Simulation summary

ZnMgO₂ (P4/mmm) (+2% axial strain in the [100] direction) was studied in DFT-LDA (remark: without LO-TO splitting), where its highest phonon wavenumber at q = 0 (without LO–TO splitting) equals 528 1/cm.

ZnCdMg₂O₄ (P4/mmm) ((100) in-plane biaxial strain of -1.5%) was studied in PW91, where its lowest q = 0 optical phonon frequency ν_opt (minus sign if imaginary) equals 113.8 1/cm.

Within PW91, a two-dimensional crystal of HfVS₂Se₂ (remark: doubtful) is found to have an electron work function of 5.41 eV.

Within GW (G0W0@PBE), parascandolaite (MgKF₃) is found to have a theoretical direct gap Eg,dir of 11.38 eV.

LiNa₂Te₃ (Cmcm) was studied in DFT (PBEsol), where its average DOS within approximately ±0.4 eV of the Fermi level equals 0.346 states/eV per atom.

V₃NaRb₂F₁₂ (R-3m) was studied in PBE+U, where its formation energy equals -3.22 eV atom⁻¹.

GaAl7P8 (Pm) (+2% uniaxial strain along [010], other dimensions held) was studied in DFT (PBEsol), where its me* equals 0.32 m₀.

SnSSe (P3m1) (ordered P3m1 structure with 10% unlike-atom pairs) was studied in PBE+D3(BJ), where its energy per atom referenced to the P3m1-ordered phase with 20% unlike pairs equals -0.001 meV atom⁻¹.

Within MACE-MPA-0 (machine-learned potential), PbSiGe₂ (P3m1) is found to have a polycrystalline shear modulus in the Voigt-Reuss-Hill approximation of 19.96 GPa, a Hill Young's modulus EH of 53.18 GPa, a second-order elastic constant C11 of 81.73 GPa, a second-order elastic constant C12 of 40.46 GPa, a second-order elastic constant C13 of 35.87 GPa and a second-order elastic constant C33 of 86.65 GPa.

Within r2SCAN meta-GGA, SnHfSi₂O₈ (P2) is found to have a V/N of 10.9 Å³/atom.

Cu₅S₄Te (Cm) was studied in PET-MAD-S 1.6 (machine-learned potential), where its formation energy equals -0.25 eV atom⁻¹.

cristobalite-type BPO4 (I-4) (on the lattice of BAsO4) was studied in DFT (PBEsol), where its static k value equals 4.9.

Within PBE+D2, GaInTe₂ (P3m1) (remark: doubtful: the gap is so narrow that the bands may be crossed or inverted) is found to have a theoretical direct gap Eg,dir of 0.275 eV.

Within MACE-MPA-0 (machine-learned potential), diamond cubic Si (Fd-3m) is found to have a Vickers hardness (empirical model) of 7.426 GPa, a polycrystalline longitudinal elastic wave velocity vl of 8.158 km/s, a transverse sound velocity vt of the polycrystalline aggregate of 4.641 km/s and a θD from the mean sound velocity of 561.9 K. Experiment gives it a Knoop hardness of 1150 kgf/mm² (cubic, 298 K), a longitudinal speed of sound of 9.2 km/s, a transverse speed of sound of 5.33 km/s and a Debye temperature of 645 K (single crystal, 280 K).

Within DFT-LDA, CSi₂ (C2/m) is found to have a V/N of 12.8 Å³/atom.

ZrGeO₄ (I-4m2) ((110) in-plane biaxial strain of +3%) was studied in rigid-ion Morse (force field) (remark: doubtful: it relaxed to a cell whose proportions differ from the given one's by over 8%), where its E(ε) − E(0) equals 18.97 meV atom⁻¹ and its average in-plane stress (σxx + σyy)/2 (tensile > 0) equals 8.102 GPa.

Within SevenNet-0 (machine-learned potential), La2TiScO6 (P4/mmm) is found to have a lowest q = 0 optical phonon frequency ν_opt (minus sign if imaginary) of -131.6 1/cm.

BiAl₁₀InBa₁₀ (Pmm2) ((001) in-plane biaxial strain of +0.8%) was studied in SevenNet-l3i5 (machine-learned potential), where its E(ε) − E(0) equals 0.532 meV atom⁻¹ and its average in-plane stress (σxx + σyy)/2 (tensile > 0) equals 0.326 GPa.

orthorhombic BaCl2 (Pnma) was studied in DFT (PBEsol), where its V/N equals 28.4 Å³/atom. Experiment gives BaCl2 (Pnma) a volume of 29.24 Å³/atom (diffraction).

Within DFT-LDA, Zn₂MgO₃ (Cm) ((100) in-plane biaxial strain of +3.6%) is found to have a me* of 0.22 m₀.

Cd₃S₂Te (P3m1) (-3% biaxial strain in (0001), no Poisson relaxation) was studied in HSE06 hybrid DFT, where its theoretical direct gap Eg,dir equals 0.516 eV.

LiH (Fm-3m) (-3% uniaxial strain along [110]) was studied in PBE+D3(BJ) (remark: without LO-TO splitting), where its highest phonon wavenumber at q = 0 (without LO–TO splitting) equals 745 1/cm. When unstrained LiH (Fm-3m) is measured, the highest zone-centre phonon is 590.4 cm⁻¹ (zone-centre TO phonon).

Mo3VS7Se (P3m1) (-1% biaxial strain in the (0001) plane) was studied in rev-vdW-DF2, where its average DOS within approximately ±0.4 eV of the Fermi level equals 0.194 states/eV per atom, its electron spin polarization in an energy window around EF equals -11.95 %, its largest local magnetic moment (spin contribution) equals 0.636 μB, its E(ε) − E(0) equals 3.030 meV atom⁻¹ and its average in-plane stress (σxx + σyy)/2 (tensile > 0) equals -2.611 GPa.

HfSiO4 (P2) was studied in DFT (PBEsol), where its Hf-site bond length averaged over the 4 nearest neighbours equals 1.963 Å.

Within DFT (PBEsol), AlY₂Sc₂N₅ (R3m) (pressure: 15 GPa) is found to have a V/N of 11.1 Å³/atom.

Within r2SCAN meta-GGA, W₂Ta₃C₅ (R-3m) (remark: doubtful) is found to have an average DOS within approximately ±0.2 eV of the Fermi level of 0.315 states/eV per atom.

BiGeSbTe₄ (I-4m2) was studied in DFT-LDA, where its V/N equals 31.2 Å³/atom.

Cd2MgS3 (P3m1) (+3.6% biaxial strain in the (0001) plane) was studied in HSE06@PBE, where its theoretical direct gap Eg,dir equals 2.330 eV.

Ga₃InAs₄ (Amm2) ((001) in-plane biaxial strain of +3%) was studied in SevenNet-0 (machine-learned potential), where its E(ε) − E(0) equals 9.682 meV atom⁻¹ and its average in-plane stress (σxx + σyy)/2 (tensile > 0) equals 2.021 GPa.

Within WC, Sn₂Ge₂Se₃Te (P4/mmm) is found to have a V/N of 25.2 Å³/atom.

zinc blende GaSb (+1% axial strain in the [111] direction) was studied in MACE-MPA-0 (machine-learned potential), where its V/N equals 30.0 Å³/atom.

Within r2SCAN meta-GGA, CrCsS₂ (R-3m) is found to have a net spin moment of 0.75 μB/atom.